Formula & Space group & System & Functional & Mean atomic volume [Å³ per atom] & measured \\
\hline
Al2AsSb & #115 & - & r²SCAN+D3(BJ) & 25.7 & - \\
TiHfPb2O6 & #107 & - & DFT-r2SCAN & 13.3 & - \\
Ta2ZrTiO8 & Pmm2 & - & MACE-MPA-0 (machine-learned potential) & 10.9 & - \\
In3PAs2 & #156 & uniaxial strain ε = -1% along [0001] & PET-OMat-S (machine-learned potential) & 28.4 & - \\
Al4ZnCdO8 & #216 & uniaxial strain ε = +3% along [110] & DFT-PBE & 10.5 & - \\
Mo2SeTe3 & #156 & uniaxial strain ε = -2% along [0001] & rev-vdW-DF2 & 23.6 & - \\
Zr2Ni & I4/mcm & at 4 GPa & DFT-PBEsol & 17.2 & Zr2Ni (I4/mcm) at ambient pressure: volume = 18.47 Å³/atom (diffraction) \\
Mo2WTa & #10 & -2% biaxial strain parallel to (001) & SevenNet-l3i5 (machine-learned potential) & 16.2 & - \\
NbTaO5 & #11 & uniaxial strain ε = -2.4% along [010] & PET-OMat-S (machine-learned potential) & 14.3 & - \\
GaInAsSb & #160 & -3% biaxial strain parallel to (0001) & PET-MAD-S 1.6 (machine-learned potential) & 27.6 & - \\
Pb4AuPd & #97 & -2.4% biaxial strain parallel to (001) & DFT-PBE & 25.2 & - \\
CuAu-ordered InGaP2 & P-4m2 & +2% biaxial strain in the (001) plane & DFT (LDA) & 22.4 & - \\
ScLuGa2O6 & P-3m1 & at 5 GPa & PET-OMat-S (machine-learned potential) & 11.4 & - \\
RuPbO3 & #221 & - & DFT-r2SCAN & 12.4 & - \\
stannic oxide & #15 & - & DFT-PBEsol & 16.1 & SnO2 (P42/mnm): volume = 11.91 Å³/atom (diffraction) \\
CsRbSiBrI5 & Imm2 & +1.6% biaxial strain in the (001) plane & DFT-PBEsol & 39.1 & - \\